DFT results

With r2SCAN meta-GGA, we obtain for HgLa (space group Cmcm, No. 63) a cell volume per atom of 30.5 Å³/atom. Experiment gives HgLa (Pm-3m) a volume of 28.25 Å³/atom (diffraction).